Computed values

lithium manganese oxide (Li3Mn3O8) (No. 53) by r2SCAN meta-GGA => largest local moment 2.36 Bohr magnetons, volume magnetization μ0M 0.71 T, magnitude of the spin polarisation of the Fermi-level density of states 100 %, energy by which FM order is favored over the best competing order 21 meV per magnetic atom
Ni2Pt intermetallic (No. 10) by r2SCAN meta-GGA => largest local moment 1.01 Bohr magnetons, volume magnetization μ0M 0.65 T, magnitude of the spin polarisation of the Fermi-level density of states 56 %, energy by which FM order is favored over the best competing order 10 meV per magnetic atom
iron aluminum germanide (Fe6AlGe) (No. 59) by r2SCAN meta-GGA => largest local moment 2.72 Bohr magnetons, volume magnetization μ0M 1.79 T, magnitude of the spin polarisation of the Fermi-level density of states 39 %, energy by which FM order is favored over the best competing order 25 meV per magnetic atom
Ba4Ti7TaAs8O4 (No. 47) by r2SCAN meta-GGA (remark: the magnetic order is undecided) => largest local moment 0.59 Bohr magnetons, volume magnetization μ0M 0.01 T, magnitude of the spin polarisation of the Fermi-level density of states 19 %
NiAl4GeO9 (No. 9) by r2SCAN+U => largest local moment 1.66 Bohr magnetons, volume magnetization μ0M 0.00 T, energy by which FM order is favored over the best competing order -1 meV per magnetic atom
Ti5TaAlSnO (No. 31) by r2SCAN meta-GGA (remark: the magnetic order is undecided) => largest local moment 0.14 Bohr magnetons, volume magnetization μ0M 0.06 T, magnitude of the spin polarisation of the Fermi-level density of states 10 %, energy by which FM order is favored over the best competing order 0.7 meV per magnetic atom
LiMgMnIn12Al2As16 (No. 42) by r2SCAN+rVV10 (remark: the magnetic order is undecided) => largest local moment 4.00 Bohr magnetons, volume magnetization μ0M 0.05 T, magnitude of the spin polarisation of the Fermi-level density of states 85 %
Rb12Na5MoBi5Cl (No. 38) by r2SCAN+rVV10 (remark: the magnetic order is undecided) => largest local moment 3.10 Bohr magnetons, volume magnetization μ0M 0.06 T, energy by which FM order is favored over the best competing order -1 meV per magnetic atom
Ti2SiSeS (No. 129) by r2SCAN meta-GGA => largest local moment 0.51 Bohr magnetons, volume magnetization μ0M 0.00 T, magnitude of the spin polarisation of the Fermi-level density of states 0.00 %, energy by which FM order is favored over the best competing order -13 meV per magnetic atom
calcium manganese tungsten oxide (Ca2MnWO6) (No. 14) by r2SCAN+U => largest local moment 4.20 Bohr magnetons, volume magnetization μ0M 0.00 T, energy by which FM order is favored over the best competing order -7 meV per magnetic atom; vs measured: ordered moment = 4.91 μB (for Mn, 1.9 K, neutron powder diffraction)
V5O9 (P-1) by r2SCANh (remark: the magnetic order is undecided) => largest local moment 1.42 Bohr magnetons, volume magnetization μ0M 0.00 T, energy by which FM order is favored over the best competing order -1 meV per magnetic atom
nickel orthotellurate (No. 206) by r2SCAN meta-GGA => largest local moment 1.63 Bohr magnetons, volume magnetization μ0M 0.00 T, energy by which FM order is favored over the best competing order -8 meV per magnetic atom; vs measured: Ni3TeO6 (R3): ordered moment = 1.93 μB (for Ni, taken as equal on the three Ni sites, at 1.5 K, by neutron diffraction, on a powder)